formula; symmetry; system; theory; remark; result; experimental value
BaSrNb₂O₆; P4/mmm, No. 123; -; DFT-LDA; -; lowest optical phonon at the zone centre (negative if imaginary) 88.54 cm⁻¹; -
Pd₂Cd; P6₃/mmc, No. 194; -; PET-MAD-S 1.6 (machine-learned potential); -; lowest optical phonon at the zone centre (negative if imaginary) -59.95 cm⁻¹; -
Heusler VFe₂Al; -; +2% biaxial strain in the (110) plane; r2SCAN meta-GGA; -; lowest optical phonon at the zone centre (negative if imaginary) 234.3 cm⁻¹; -
YNbO₄ (yttrium orthoniobate); P2₁/c, No. 14; -; PET-OMat-S (machine-learned potential); -; lowest optical phonon at the zone centre (negative if imaginary) -153.6 cm⁻¹; -
GaAlN₂; P3m1, No. 156; +1.5% biaxial strain in the (0001) plane; GGA-PBEsol; -; lowest optical phonon at the zone centre (negative if imaginary) 185.4 cm⁻¹; -
ZrSiTe (zirconium silicon telluride); -; 2D sheet; r2SCAN meta-GGA; doubtful: differences from other cells or methods may come from unequal k-meshes, smearings or other settings; lowest optical phonon at the zone centre (negative if imaginary) 64.50 cm⁻¹; -
rock-salt AgCl; Fm-3m; -0.8% uniaxial strain along [001]; GGA-PBE; -; "lowest optical phonon at the zone centre (negative if imaginary) 88.19 cm⁻¹; mean electronic relative permittivity 4.950; long-wavelength refractive index (mean over directions) 2.225; birefringence (extraordinary less ordinary index) 0.020"; unstrained AgCl (Fm-3m): electronic permittivity = 4, refractive index = 2.01 (infrared window material)
Cd₂Zn₂S₃Se; Cm, No. 8; -; SevenNet-l3i5 (machine-learned potential); -; lowest optical phonon at the zone centre (negative if imaginary) 44.45 cm⁻¹; -
monoclinic NaOH; P21/m; +2.25% biaxial strain in the (010) plane, other dimensions held; GGA-PBEsol; -; "lowest optical phonon at the zone centre (negative if imaginary) -325.9 cm⁻¹; mean electronic relative permittivity 2.419; long-wavelength refractive index (mean over directions) 1.555"; unstrained NaOH (orthorhombic, Cmcm): refractive index = 1.47 (at 589 nm, middle principal value)
ScInN₂; R-3m, No. 166; -; MACE-MPA-0 (machine-learned potential); -; lowest optical phonon at the zone centre (negative if imaginary) 87.82 cm⁻¹; -
hexagonal-diamond germanium; P6₃/mmc, No. 194; +1.2% biaxial strain in the (10-10) plane; Tersoff (force field); -; lowest optical phonon at the zone centre (negative if imaginary) 110.9 cm⁻¹; -
rhombohedral Sb; R-3m; -; WC; -; lowest optical phonon at the zone centre (negative if imaginary) 87.40 cm⁻¹; -